Calculated properties

Within r²SCAN, tetragonal Ca₂Sn (space group I4/mmm, tetragonal) is found to have a volume per atom of 30.6 Å³/atom.

rhombohedral ScNb₃O₆ (space group R32, rhombohedral) was studied in HSE, where its volume per atom equals 11.9 Å³/atom.

orthorhombic Mg₆Cu₂Zn (space group Immm, orthorhombic) was studied in r²SCAN, where its volume per atom equals 18.6 Å³/atom.

Within r²SCAN, ScRu2Sb (space group Fm-3m) is found to have a volume per atom of 16.0 Å³/atom.

hexagonal NaVMo₂Se₆ (space group P6₃/mcm, hexagonal) was studied in r²SCAN, where its volume per atom equals 22.8 Å³/atom.

Within r²SCAN+rVV10, KSmO2 (space group R-3m) is found to have a volume per atom of 16.8 Å³/atom.

Within r²SCAN, AgPSe (space group Cmc21) is found to have a volume per atom of 23.0 Å³/atom.

Within r²SCAN, tetragonal KCo₂As₂ (space group I4/mmm, tetragonal) is found to have a volume per atom of 19.1 Å³/atom.

rhombohedral BP (space group R3m, rhombohedral) was studied in HSE, where its volume per atom equals 11.6 Å³/atom. Experimentally, BP (F-43m) has a volume of 11.77 Å³/atom (diffraction).

Within r²SCAN, monoclinic Cu₆Mn₂S₅ (space group Cc, monoclinic) is found to have a volume per atom of 16.6 Å³/atom.

monoclinic NiSnSi₂O₇ (space group C2, monoclinic) was studied in r²SCAN+U, where its volume per atom equals 11.2 Å³/atom.

Within r²SCAN+rVV10, orthorhombic CdSnN₂ is found to have a volume per atom of 15.5 Å³/atom.